{"formula": "CuNiCoFeO4", "sg": "No. 8", "xc": "r²SCAN+U", "largest atomic moment [μB]": 3.87, "magnetisation [T]": 0.00, "lead of parallel spins over the best other order [meV per magnetic atom]": -69}
{"formula": "Mn2GeSe5", "sg": "No. 11", "xc": "r²SCAN+rVV10", "largest atomic moment [μB]": 3.51, "magnetisation [T]": 0.42, "size of the spin polarisation at Fermi level [%]": 78, "lead of parallel spins over the best other order [meV per magnetic atom]": 14}
{"formula": "Er2Mn2O7", "sg": "Fd-3m", "xc": "r²SCAN+U", "remark": "4f moments left out", "largest atomic moment [μB]": 2.70, "magnetisation [T]": 0.59, "lead of parallel spins over the best other order [meV per magnetic atom]": 5, "measured": "saturation moment per atom = 1.718 μB (polycrystal, 2 K, magnetisation to 7 T)"}
{"formula": "LiGdHfO4", "sg": "No. 119", "xc": "r²SCAN", "largest atomic moment [μB]": 6.80, "magnetisation [T]": 0.00, "lead of parallel spins over the best other order [meV per magnetic atom]": -2}